First-principles data

Q: What does r²SCAN+rVV10 give for AuBe5-type Ni5Zr (#216)?
A: The magnetic moment is 0.25 μB per atom.

Q: What does PET-MAD-S 1.6 (machine-learned potential) give for GeS2 (#4)?
A: The highest zone-centre vibration of the computed cell is 435.6 cm⁻¹.

Q: What does PBEsol give for NaIrSe2 (R-3m)?
A: The hole mass (harmonic mean over directions) is 0.942 m_e, the shear modulus (Hill average) is 29.73 GPa, the Young's modulus (Hill average) is 76.55 GPa, the elastic constant C11 is 149.7 GPa and the elastic constant C12 is 50.54 GPa.

Task: estimate the HSE06 result for LiPdZr (#42).
Answer: density of states within about 0.4 eV of the Fermi level 0.465 states/eV per atom

Q: What does PBEsol give for Mn6Co3MgO16 (#156) (remark: not the ground state)?
A: The bulk modulus is 173 GPa.

Q: What does r²SCAN give for alpha-ZnP2 (#96) (ε = -2.25% along [001], all other strain components zero)?
A: The static dielectric constant is 9.9.
When unstrained ZnP2 (P21/c) is measured, the static permittivity is 10.1 (along b).

Q: What does r²SCAN give for Mg2SnTe3 (Immm)?
A: The formation energy is -0.71 eV per atom.

Q: What does evGW0@PBEsol give for Al4Se3S3 (#8) (uniaxial [001] strain of -1%)?
A: The computed smallest direct gap is 2.622 eV.

Task: estimate the r²SCAN result for SnSi5C6 (#156).
Answer: formation energy -0.08 eV per atom

Task: estimate the HSE06 result for ZnCd4SeTe4 (#119) (-1.5% biaxial strain parallel to (001)).
Answer: lattice constant a 4.450 Å, lattice constant c 32.66 Å, density 5.673 g/cm³, mean distance to the nearest neighbour 2.733 Å, shortest distance from Cd to its first shell of neighbours 2.682 Å and longest distance from Cd to its first shell of neighbours 2.820 Å

Q: What does MACE-MPA-0 (machine-learned potential) give for ZnCd2MgTe4 (#160)?
A: The volume is 34.4 Å³ per atom.

Task: estimate the PBEsol result for BiRhZr (#216) (+2% biaxial strain parallel to (001)) (remark: doubtful).
Answer: mean electronic relative permittivity 19.50 and long-wavelength refractive index (mean over directions) 4.416

Task: estimate the PBEsol result for Hg3SbS4 (#215).
Answer: formation energy -0.01 eV per atom

Task: estimate the MACE-MPA-0+D3(BJ) (machine-learned potential) result for RbNbS3 (Amm2) (remark: doubtful: it relaxed to a cell whose proportions differ from the given one's by over 8%).
Answer: volume 25.2 Å³ per atom

Task: estimate the sX-LDA result for Zn3Rh2La (#191).
Answer: computed band gap 0.00 eV

Q: What does r²SCAN give for VMnInBr6 (#149)?
A: The lowest optical phonon at the zone centre (negative if imaginary) is 37.41 cm⁻¹.

Q: What does r²SCAN+SOC give for Mo2Nb2CN3 (#156)?
A: The density of states within about 0.2 eV of the Fermi level is 0.264 states/eV per atom.

Task: estimate the r²SCAN+D3(BJ)-ATM result for NbTaSc2O8 (#5).
Answer: electron effective mass 2.35 electron masses

Task: estimate the HSE06+D3(BJ) result for Pt2TiS2Se4 (#156) (biaxially strained by -1.5% in the (0001) plane, cell otherwise fixed).
Answer: density of states within about 0.2 eV of the Fermi level 0.144 states/eV per atom, energy relative to the unstrained cell 6.383 meV/atom and mean in-plane stress, positive in tension -3.665 GPa

Q: What does PET-MAD-S 1.6 (machine-learned potential) give for Al2VTi3N2 (#156)?
A: The bulk modulus is 140 GPa.

Q: What does r²SCAN+D3(BJ) give for Sr2As2O2Te2Se (C2/m) (remark: doubtful)?
A: The mean electronic relative permittivity is 13.92 and the long-wavelength refractive index (mean over directions) is 3.731.

Q: What does vdW-DF3-opt2 give for Cu3VS3Se (R3m) (+1.5% uniaxial strain along [11-20], other dimensions held)?
A: The computed band gap is 0.92 eV.

Q: What does PBEsol give for stannite Cu2ZnGeS4 (I-42m)?
A: The volume is 18.2 Å³ per atom.

Q: What does r²SCAN give for LaMg2Ca (#71)?
A: The volume is 31.5 Å³ per atom.